First-principles data

| Compound | Space group | System | measured | Method | Calculated min. direct gap [eV] |
|---|---|---|---|---|---|
| zinc-blende GaAs | F-43m | -1% biaxial strain in the (001) plane | unstrained GaAs (zincblende, F-43m): band gap 1.42 eV (300 K, spectroscopic ellipsometry) | GW (G₀W₀@PBE) | 1.400 |
| CuAu-ordered Ga2PAs | - | - | GaP0.5As0.5 (alloy, F-43m): smallest direct gap 2.04 eV (polycrystal, 1e+17 carriers per cm³, 300 K, electroreflectance) | HSE06 hybrid DFT | 2.007 |
| rhombohedral NaHF2 | R-3m | - | - | GW (G₀W₀@PBEsol) | 11.59 |
| perovskite KMgF3 | Pm-3m | at 3 GPa | - | DFT (PBE) | 7.408 |
| trigonal MgZnO2 | P3m1 | +2% biaxial strain in the (0001) plane | MgZnO2 (alloy, P63mc): band gap 4.5 eV (film) | HSE06@PBE | 3.571 |
| 3C-SiC | - | +4.5% biaxial strain in the (110) plane | unstrained SiC (cubic, F-43m): smallest direct gap 6.0 eV (300 K) | HSE06@PBE | 5.015 |
| B1 CsF | - | - | - | HSE06@PBE | 7.689 |
| tetragonal AlIn2P2As | I-4m2 | - | - | HSE06@PBE | 1.630 |
| hexagonal La2O3 | - | - | La2O3 (C-form, Ia-3): optical gap 5.6 eV (film, onset of strong absorption, UV absorption edge) | DFT (PBEsol) | 3.868 |
| tetragonal In2AlP2Sb | I-4m2 | - | - | r2SCAN meta-GGA | 0.806 |
| zinc-blende GaSb | F-43m | at 4 GPa | GaSb (cubic, F-43m) at ambient pressure: band gap 0.72 eV (300 K) | B3PW91 | 1.605 |
| galena (PbS) | - | - | smallest direct gap 0.41 eV (rocksalt, 300 K) | HSE06@PBE | 0.659 |
| tetragonal GaBP2 | P-4m2 | at 3 GPa | - | GLLB-SC | 1.026 |
| tetragonal Al3AsSb2 | I-4m2 | - | - | PBE0@PBE | 2.178 |
| trigonal SiGe | P-3m1 | +3% biaxial strain in the (0001) plane | - | HSE06 hybrid DFT | 0.236 |
| RbYTe2 | R-3m | - | - | DFT-LDA | 1.903 |
| cubic ZrPtGe | F-43m | -3% uniaxial strain along [110] | - | HSE06@PBE | 2.114 |
| antifluorite Li2O | - | at 8 GPa | - | HSE06 hybrid DFT | 7.753 |
| wurtzite ZnS | P63mc | -3% biaxial strain in the (0001) plane, other dimensions held | unstrained ZnS (2H, P63mc): band gap 3.91 eV (2 K, gap at Gamma) | DFT (PBE) | 2.458 |
| trigonal Rb2PtC2 | P-3m1 | - | - | DFT (PBEsol) | 1.048 |
| rock salt SrS | - | - | smallest direct gap 4.83 eV (NaCl type, single crystal, 2 K, direct gap at X point) | GW (G₀W₀@PBE) | 4.506 |
| low quartz (SiO2) | - | +1% biaxial strain in the (0001) plane | unstrained SiO2 (P42/mnm): optical gap 8.75 eV (single crystal, 290 K, optical absorption threshold) | GW (G₀W₀@PBEsol) | 9.152 |
| cubic BAs | F-43m | - | smallest direct gap 4.12 eV (298 K, ellipsometry) | GW (G₀W₀@LDA) | 4.186 |
| ScAlN2 | P-4m2 | -2.4% biaxial strain in the (001) plane, other dimensions held | - | DFT (PBEsol) | 2.919 |
| cubic BN | - | at 5 GPa | BN (hexagonal (layered), P63/mmc): smallest direct gap 6.42 eV (film, 300 K, photocurrent excitation spectroscopy) | DFT (PBE) | 8.915 |
| rock salt CaO | Fm-3m | - | smallest direct gap 6.88 eV (NaCl type, single crystal, 2 K, direct gap at X point) | HSE06 hybrid DFT | 5.663 |
| tetragonal Al2PAs | P-4m2 | +1% biaxial strain in the (001) plane | - | DFT (PBE) | 1.488 |
| CdZnSe2 | P-4m2 | - | CdZnSe2 (alloy, F-43m): band gap 2.1 eV (experimental value quoted from Adachi's 2009 compilation) | HSE06@PBE | 1.725 |
| AgNCO | R3m | - | - | TASK | 3.505 |
| tetragonal RbN3 | P4/mmm | at 12 GPa | - | GW (G₀W₀@LDA) | 6.621 |
| zinc-blende InP | F-43m | -1.5% biaxial strain in the (001) plane | unstrained InP (F-43m): band gap 1.3 eV (300 K) | HSE06@PBE | 1.358 |
| zinc blende AlP | - | at 8 GPa | AlP (F-43m) at ambient pressure: smallest direct gap 3.62 eV (experimental value from Madelung's handbook) | HSE06 hybrid DFT | 4.679 |